Within DFT (PBE), LaPt2Ga (Cmcm) is found to have a bulk modulus of 115 GPa.
Within hybrid DFT (HSE06), K2AuBi (No. 63) is found to have a computed band gap of 1.4 eV.
Within DFT (r2SCAN), ordered BeIn0.75Al1.25S4 (No. 166) is found to have a net moment of 0.0 μB/atom.
EuReMnB6 (No. 44) was studied in DFT (PBE), where its energy of formation equals -0.4 eV/atom.
Within DFT (PBE), LiTiNiAl (No. 119) is found to have a density of 4.42 g/cm³ and a cohesive energy of 4.17 eV/atom.
europium(II) iodide (EuI2) (No. 62) was studied in DFT (r2SCAN), where its energy of formation equals -1.9 eV/atom. In experiments on EuI2 (P21/c), the formation enthalpy is -574.6 kJ/mol, or -1.985 eV/atom (298 K, Knudsen effusion).
Within DFT (PBE), CrGaB (No. 63) is found to have a bulk modulus of 181 GPa.
Bi2OS2 (No. 129) was studied in r2SCAN+rVV10, where its energy of formation equals -0.8 eV/atom.